Computed values

W2BaK2O8 (space group #166); r²SCAN; computed energy gap 5.55 eV
TaBiO3Te (space group #11); r²SCAN; computed energy gap 0.45 eV
YLiS2 (space group #19); HSE06; computed energy gap 3.21 eV
Tl3CeLi4 (space group #229); PBE; computed energy gap 0.00 eV
alpha-Gd2S3; HSE06; computed energy gap 1.52 eV [observed: Gd2S3 (phase not stated): band gap = 2.55 eV]
SrBa2I6 (space group #147); HSE06; computed energy gap 4.53 eV
SrPt2As2 (space group I4/mmm); r²SCAN; computed energy gap 0.00 eV [observed: SrPt2As2 (CaBe2Ge2 type, P4/nmm): band gap = 0 eV (a metal, no gap)]
BaSbBr (space group #62); HSE06; computed energy gap 1.21 eV
WLaBaLiO6 (space group #146); r²SCAN; computed energy gap 3.59 eV
InCsI4 (space group #88); HSEsol; computed energy gap 3.26 eV
TaNaF6 (space group #225); HSE06; computed energy gap 8.68 eV
LiBF4 (space group #111); HSE06; computed energy gap 10.81 eV
LiCdPS4 (space group I-4); r²SCAN+rVV10; computed energy gap 3.13 eV
TaTl3S4 (space group #215); r²SCAN; computed energy gap 1.32 eV [observed: TaTl3S4 (I-43m): optical gap = 2.6 eV (optical transmittance edge)]
TaKN2 (space group #122); r²SCANh; computed energy gap 3.71 eV [observed: TaKN2 (Pbca): band gap = 2.5 eV (powder, diffuse reflectance)]
NiMn2VO6 (space group R3); r²SCAN+rVV10; computed energy gap 0.28 eV